Task: estimate the G0W0 from r²SCAN result for iridium tin sulfide (IrSn$_{3}$S) (C2/c, No. 15).
Answer: calculated band gap by G0W0 0.36 eV

Task: estimate the G0W0 from r²SCAN result for Ga2TeS2 (I41md).
Answer: calculated band gap by G0W0 3.53 eV

Task: estimate the G0W0 from r²SCAN result for Ca2PbSi3O9 (P-1).
Answer: calculated band gap by G0W0 7.04 eV

Q: What does G0W0 from r²SCAN give for barium strontium oxide (Ba$_{3}$Sr$_{4}$O$_{7}$) (R$\bar{3}$m, No. 166)?
A: The calculated band gap by G0W0 is 4.69 eV.

Task: estimate the G0W0 from r²SCAN result for thallium hafnium bromide (Tl$_{2}$HfBr$_{6}$) (R$\bar{3}$, No. 148).
Answer: calculated band gap by G0W0 5.10 eV

Q: What does G0W0 from r²SCAN give for Ca$_{2}$(O$_{2}$)F$_{2}$ (P$\bar{3}$m1, No. 164)?
A: The calculated band gap by G0W0 is 7.14 eV.

Q: What does G0W0 from r²SCAN give for BaCa2Cl6 (P-31m)?
A: The calculated band gap by G0W0 is 8.75 eV.

Task: estimate the G0W0 from r²SCAN result for indium aluminum oxide (In$_{3}$AlO$_{6}$) (R$\bar{3}$, No. 148).
Answer: calculated band gap by G0W0 3.88 eV

Task: estimate the G0W0 from r²SCAN result for Ag$_{2}$BeSiS$_{4}$ (I$\bar{4}$, No. 82).
Answer: calculated band gap by G0W0 3.61 eV

Q: What does G0W0 from r²SCAN give for defect chalcopyrite ZnGa$_{2}$Se$_{4}$?
A: The calculated band gap by G0W0 is 2.95 eV.
In experiments on it, the band gap is 2.2 eV (defect chalcopyrite, 298 K, approximate).

Q: What does G0W0 from r²SCAN give for SbTeS$_{2}$ (P1, No. 1) (atoms: as cut)?
A: The calculated band gap by G0W0 is 1.22 eV.

Task: estimate the G0W0 from r²SCAN result for Lu$_{2}$Be$_{2}$SiO$_{7}$ (P$\bar{4}$2$_{1}$m, No. 113).
Answer: calculated band gap by G0W0 7.80 eV

Task: estimate the G0W0 from r²SCAN result for calcium bismuth oxide (CaBiO$_{3}$) (R3, No. 146).
Answer: calculated band gap by G0W0 3.26 eV

Task: estimate the G0W0 from r²SCAN result for sodium lithium telluride (NaLiTe) (Pnma, No. 62).
Answer: calculated band gap by G0W0 4.19 eV

Q: What does G0W0 from r²SCAN give for bismutocolumbite (BiNbO$_{4}$)?
A: The calculated band gap by G0W0 is 4.47 eV.
Measurements on it find a band gap of 3.08 eV (powder, diffuse reflectance).

Task: estimate the G0W0 from r²SCAN result for WO3 (P4/nmm).
Answer: calculated band gap by G0W0 1.73 eV
In the lab, WO3 (monoclinic, P21/c) shows a band gap of 2.79 eV (powder, sheet-like crystals with predominant {002} facets).

Q: What does G0W0 from r²SCAN give for calcium tantalum oxide (Ca$_{4}$Ta$_{2}$O$_{9}$) (P$\bar{3}$c1, No. 165)?
A: The calculated band gap by G0W0 is 7.04 eV.

Task: estimate the G0W0 from r²SCAN result for chalcopyrite LiGaTe$_{2}$ (atoms: as cut).
Answer: calculated band gap by G0W0 2.96 eV
Experimentally, it has a band gap of 2.31 eV (chalcopyrite).

Task: estimate the G0W0 from r²SCAN result for bismuth indium sulfide (BiIn$_{3}$S$_{6}$) (P2$_{1}$/m, No. 11).
Answer: calculated band gap by G0W0 2.45 eV

Q: What does G0W0 from r²SCAN give for wurtzite-derived MgGeN$_{2}$ (atoms: as cut, against: GaN)?
A: The calculated band gap by G0W0 is 4.63 eV.
Measurements on MgGeN2 (Pna21) find a band gap of 4.28 eV (film, optical transmittance).

Q: What does G0W0 from r²SCAN give for Sn$_{2}$Si$_{2}$O$_{7}$ (P$\bar{1}$, No. 2)?
A: The calculated band gap by G0W0 is 5.12 eV.

Task: estimate the G0W0 from r²SCAN result for fergusonite LuNbO$_{4}$.
Answer: calculated band gap by G0W0 5.69 eV

Q: What does G0W0 from r²SCAN give for barium magnesium phosphide (BaMg$_{2}$P$_{2}$) (P$\bar{3}$m1, No. 164)?
A: The calculated band gap by G0W0 is 2.15 eV.

Q: What does G0W0 from r²SCAN give for Pb$_{3}$GeTe$_{4}$ (Pm$\bar{3}$m, No. 221)?
A: The calculated band gap by G0W0 is 0.74 eV.

Q: What does G0W0 from r²SCAN give for Pb2BrClF2 (P4mm)?
A: The calculated band gap by G0W0 is 4.90 eV.

Task: estimate the G0W0 from r²SCAN result for Mg2GeO4 (Pnma).
Answer: calculated band gap by G0W0 6.85 eV
Experiment gives Mg2GeO4 (spinel, Fd-3m) an optical gap of 5.1 eV (film, spectroscopic ellipsometry).

Q: What does G0W0 from r²SCAN give for AsSe2 (C2/m)?
A: The calculated band gap by G0W0 is 0.86 eV.

Task: estimate the G0W0 from r²SCAN result for Ga$_{2}$SiTe (I$\bar{4}$2d, No. 122).
Answer: calculated band gap by G0W0 1.57 eV

Task: estimate the G0W0 from r²SCAN result for Hf$_{2}$(CN$_{2}$)N$_{2}$ (P$\bar{3}$m1, No. 164).
Answer: calculated band gap by G0W0 3.76 eV

Task: estimate the G0W0 from r²SCAN result for sanbornite (BaSi$_{2}$O$_{5}$).
Answer: calculated band gap by G0W0 8.06 eV

Q: What does G0W0 from r²SCAN give for mercury aluminum selenide (HgAl$_{2}$Se$_{2}$) (R$\bar{3}$m, No. 166)?
A: The calculated band gap by G0W0 is 2.51 eV.

Q: What does G0W0 from r²SCAN give for mercury cadmium telluride (HgCd$_{3}$Te$_{4}$) (I$\bar{4}$2m, No. 121)?
A: The calculated band gap by G0W0 is 1.27 eV.
Experiment gives Cd0.75Hg0.25Te (alloy, F-43m) an optical gap of 1.15 eV (film, electrodeposited as x = 0.72, annealed at 300 C with Hg loss, optical absorption).